A two-dimensional crystal of antimony triselenide was studied in DFT (PBE), where its CBM depth below vacuum equals 4.46 eV.
Within rev-vdW-DF2, W3VS5Se3 in P3m1 is found to have a unit-cell parameter a of 3.217 Å, a c-axis lattice parameter of 25.11 Å, a density of 7.378 g/cm^3 and an average nearest-neighbor distance ⟨d_NN⟩ of 2.443 Å.
Within r2SCAN meta-GGA, CrVO3 in No. 161 is found to have a density of electronic states g(E) within roughly 0.2 eV on either side of the Fermi level of 0.176 states/eV per atom, a spin polarization near the Fermi level of -100 % and a highest spin magnetic moment among all atomic sites of 2.311 Bohr magnetons.
Within r2SCAN meta-GGA, NaNiZrF7 in No. 63 is found to have a total magnetic moment per atom of 0.20 μB per atom.
Within DFT (PBE), PtCu in Amm2 is found to have a density of electronic states g(E) within roughly 0.2 eV on either side of the Fermi level of 0.805 states/eV per atom and an average Fermi velocity of 4.591 10⁵ m/s.
Within MACE-MPA-0 (machine-learned potential), InAu2Sn in F-43m is found to have a lowest Γ-point phonon frequency excluding acoustic modes (imaginary reported as negative) of 45.41 cm-1.
Within r2SCAN+rVV10, SbBN2 in No. 189 is found to have a density of electronic states g(E) within roughly 0.4 eV on either side of the Fermi level of 0.358 states/eV per atom.
sodium hexafluorotitanate in No. 164 was studied in GW (G0W0@PBE), where its calculated VBM–CBM gap equals 8.83 eV.
ordered Ge0.5Si4.5C in No. 8 ((010)-plane biaxial strain: +3%) was studied in AM05, where its calculated VBM–CBM gap equals 0.00 eV.
Within r2SCAN meta-GGA, bixbyite lanthana ((111)-plane biaxial strain: +2.4%) is found to have a static dielectric constant of 19.0. Experimentally, La2O3 (Ia-3) has a static permittivity of 16 (film, 9 nm, MOS capacitance at room temperature).
Within HSE06@PBE, ordered In1.5Al0.5O3 in No. 146 ((0001)-plane biaxial strain: -1.6%) is found to have a calculated VBM–CBM gap of 3.20 eV.
titanium dioxide in No. 227 ((001)-plane biaxial strain: +2.25%) was studied in DFT-LDA, where its V/N equals 23.9 Å³ per atom. Measurements on unstrained TiO2 (P42/mnm) find a volume of 10.41 Å³/atom (diffraction).
Within DFT (PBEsol), CdZnC4N4S4 in No. 82 ((001)-plane biaxial strain: -2.4%) is found to have a V/N of 20.2 Å³ per atom.
Within rigid-ion Morse (force field), andalusite (Al2SiO5) ((001)-plane biaxial strain: -2.25%) is found to have a strain energy per atom of 8.574 meV per atom and a ⟨σ_∥⟩ (tension positive) of -5.890 GPa.
ordered Ge0.25Si0.75O2 in No. 12 ((100)-plane biaxial strain: -1%) was studied in DFT (PBEsol), where its lowest Γ-point phonon frequency excluding acoustic modes (imaginary reported as negative) equals 198.3 cm-1, its mean high-frequency relative permittivity equals 3.635 and its long-wavelength refractive index n_∞ averaged over polarisation directions equals 1.907.
alpha-cesium tin bromide was studied in DFT-LDA, where its V/N equals 36.1 Å³ per atom.
Within SevenNet-l3i5 (machine-learned potential), YMn6Sn6 in P6/mmm is found to have a V/N of 17.9 Å³ per atom.
Ge4SnC3 in No. 156 ((0001)-plane biaxial strain: +0.5%) was studied in DFT (PBE), where its V/N equals 16.3 Å³ per atom.
Within DFT (PBE), Cs2Se in P21/c is found to have a ΔE (vs. P63/mmc phase) of -53.81 meV per atom.
CaRuN2 in R3m was studied in rev-vdW-DF2, where its enthalpy of formation equals -0.15 eV/atom.
Hf2CrN3 in P-3m1 (+1.5% biaxial strain in the (0001) plane) was studied in DFT (PBE), where its density of electronic states g(E) within roughly 0.2 eV on either side of the Fermi level equals 0.336 states/eV per atom, its spin polarization near the Fermi level equals -3.59 %, its highest spin magnetic moment among all atomic sites equals 1.895 Bohr magnetons, its strain energy per atom equals 7.183 meV per atom and its ⟨σ_∥⟩ (tension positive) equals 6.996 GPa.
MgZn5O6 in C222 (-1.5% uniaxial strain along [001]) was studied in r2SCAN+rVV10, where its electron effective mass m* equals 0.22 m₀.
MgZnO2 in Pm (+0.75% shear strain between [001] and [010]) was studied in HSE06@PBE, where its calculated minimum direct band gap equals 3.435 eV. When MgZnO2 (alloy, P63mc) is measured, the band gap is 4.5 eV (film).
Fe3Ni6GeSi2 in No. 164 was studied in AM05 (remark: doubtful: it includes the strain energy of another functional's geometry), where its enthalpy of formation equals -0.30 eV/atom.
Ni2O2Se in No. 109 (4.5 GPa) was studied in DFT-LDA, where its density of electronic states g(E) within roughly 0.2 eV on either side of the Fermi level equals 0.864 states/eV per atom, its spin polarization near the Fermi level equals 21.91 % and its highest spin magnetic moment among all atomic sites equals 0.685 Bohr magnetons.
NaLaMo2O8 in I-4 (at 4 GPa) was studied in DFT (PBE), where its calculated VBM–CBM gap equals 3.43 eV.
Within rev-vdW-DF2, PtOTe in P3m1 is found to have a bulk modulus K of 110 GPa.
β-silicon carbide (uniaxial strain ε = +1.2% along [001]) was studied in GFN1-xTB (tight binding) (remark: doubtful), where its harmonic average of the effective mass of holes over crystal directions equals 0.725 m₀. In the lab, unstrained SiC (3C, F-43m) shows a hole mass of 0.45 m_e.
Within r2SCAN+D3(BJ)-ATM, HfSn3O8 in C222 is found to have an electron effective mass m* of 0.34 m₀.
Within DFT (PBE), zinc-blende GaP in F-43m (-1% biaxial strain in the (001) plane) is found to have a V/N of 20.6 Å³ per atom. Measurements on unstrained GaP (F-43m) find a volume of 20.24 Å³/atom (diffraction).
GaAlSb2 in P3m1 (-3% biaxial strain in the (11-20) plane) was studied in DFT (PBE) (remark: doubtful: the gap is so narrow that the bands may be crossed or inverted), where its calculated minimum direct band gap equals 0.085 eV.
Cu3Al5 in No. 25 (uniaxial strain ε = -0.75% along [001]) was studied in DFT (PBE) (remark: doubtful), where its strain energy per atom equals 0.105 meV per atom.